According to PBEsol ΔSCF, scaled to measurement, CaSiN2 in P212121 has an estimated energy of Ce³⁺'s lowest 4f-5d absorption of 2.55 eV.

At the PBEsol ΔSCF, scaled to measurement level, YOCl in R-3m shows an estimated energy of Ce³⁺'s lowest 4f-5d absorption of 3.18 eV.

At the PBEsol ΔSCF, scaled to measurement level, yttrium oxybromide (YOBr) in Pmmn shows an estimated energy of Ce³⁺'s lowest 4f-5d absorption of 3.50 eV.